Q: What does PBE give for D022 TiAl3 in I4/mmm (uniaxial strain ε = -1.6% along [110])?
A: The volume per atom is 15.7 Å³ per atom.

Task: estimate the r2SCAN+rVV10 result for ordered CaCl0.4Br1.6 in P4/n.
Answer: volume per atom 27.0 Å³ per atom

Task: estimate the LDA result for Cu (under 5 GPa).
Answer: volume per atom 10.8 Å³ per atom
As measured, Cu (Fm-3m) at ambient pressure has a volume of 11.81 Å³/atom (diffraction).

Task: estimate the MACE-MPA-0 (machine-learned potential) result for RuAl2 in I4/mmm.
Answer: volume per atom 13.8 Å³ per atom

Q: What does PET-MAD-S 1.6 (machine-learned potential) give for K2PbClF6 in Fm-3m?
A: The volume per atom is 21.2 Å³ per atom.

Task: estimate the LDA result for Hg3S2Te in C2 (P1 site ordering, fraction of unlike pairs = 13%).
Answer: volume per atom 23.4 Å³ per atom

Q: What does PBE+D3(BJ) give for HfO2 in P63mc?
A: The volume per atom is 13.2 Å³ per atom.
As measured, HfO2 (P21/c) has a volume of 11.53 Å³/atom (diffraction).

Q: What does PET-OMAD-S (machine-learned potential) give for Cu6GaPb in Pmm2?
A: The volume per atom is 13.4 Å³ per atom.

Q: What does r2SCAN give for Ba3ZrTi2O9 in Amm2?
A: The volume per atom is 13.5 Å³ per atom.

Task: estimate the LDA result for Ta2O5 in I4/mmm.
Answer: volume per atom 18.3 Å³ per atom
When Ta2O5 (Pmmm) is measured, the volume is 12.73 Å³/atom (diffraction).

Q: What does PBE give for wurtzite GaAs in P63mc?
A: The volume per atom is 24.0 Å³ per atom.
When GaAs (F-43m) is measured, the volume is 22.59 Å³/atom (diffraction).

Task: estimate the MACE-MPA-0 (machine-learned potential) result for TiVO4 in Pmc21 ((001) plane strained biaxially by +1%).
Answer: volume per atom 17.1 Å³ per atom

Q: What does SCAN give for TiTa in P4/mmm?
A: The volume per atom is 17.4 Å³ per atom.

Q: What does SCAN give for ordered In0.5Al0.5N in P-6m2 (under 8 GPa)?
A: The volume per atom is 12.0 Å³ per atom.

Task: estimate the MACE-MPA-0+D3(BJ) (machine-learned potential) result for BiSb3Te6 in Cm.
Answer: volume per atom 32.2 Å³ per atom

Q: What does PBEsol give for monoclinic NiP2 ((100) plane strained biaxially by +0.8%)?
A: The volume per atom is 14.3 Å³ per atom.
Measurements on unstrained NiP2 (C2/c) find a volume of 14.50 Å³/atom (diffraction).

Q: What does PET-OMAD-S (machine-learned potential) give for TiWO5 in Amm2?
A: The volume per atom is 12.9 Å³ per atom.

Q: What does PBE give for ordered Ta0.25Nb0.75Co2 in R3m ((0001) plane strained biaxially by -1%)?
A: The volume per atom is 12.5 Å³ per atom.

Task: estimate the MACE-MPA-0 (machine-learned potential) result for BaCoPdAs2 in I-4m2 (remark: not the ground state).
Answer: volume per atom 21.8 Å³ per atom

Task: estimate the PBEsol result for ZrNb3Si2Ge2 in Pmm2.
Answer: volume per atom 16.5 Å³ per atom

Task: estimate the SevenNet-0 (machine-learned potential) result for ordered Cd0.75Hg0.25Te in Pm (uniaxial strain ε = -3% along [010]).
Answer: volume per atom 36.2 Å³ per atom

Q: What does PBEsol give for LaScSi2O7 in C2 (at 12 GPa)?
A: The volume per atom is 11.6 Å³ per atom.

Q: What does WC give for 4H-ZnS?
A: The volume per atom is 19.2 Å³ per atom.
As measured, it has a volume of 19.81 Å³/atom (4-layer polytype, diffraction).

Q: What does PBEsol give for Fe6PtCo in P4/mmm?
A: The volume per atom is 11.8 Å³ per atom.

Task: estimate the PBE result for RuCo2PdSi8 in P4/mmm.
Answer: volume per atom 14.2 Å³ per atom

Task: estimate the BLYP result for PtAuSn2 in P-3m1.
Answer: volume per atom 24.1 Å³ per atom

Task: estimate the LDA result for Nb3ReS8 in R3m.
Answer: volume per atom 17.5 Å³ per atom

Task: estimate the PBE result for Pb2Rh2O5 in P4/mmm.
Answer: volume per atom 14.1 Å³ per atom

Task: estimate the PBE result for ScGaO3 in R32 ((0001) plane strained biaxially by -1%).
Answer: volume per atom 10.9 Å³ per atom

Q: What does r2SCAN+D3(BJ) give for Si in Pm-3m (-2% biaxial strain in the (111) plane)?
A: The volume per atom is 15.6 Å³ per atom.
When unstrained Si (Fd-3m) is measured, the volume is 20.02 Å³/atom (298 K, diffraction).

Q: What does PBEsol give for CaCu5-type YCo5?
A: The volume per atom is 13.1 Å³ per atom.
Measurements on YCo5 (P6/mmm) find a volume of 14.02 Å³/atom (diffraction).

Q: What does CHGNet 0.3.0 (machine-learned potential) give for BaCoSO in Cmcm (+0.75% uniaxial strain along [010])?
A: The volume per atom is 20.2 Å³ per atom.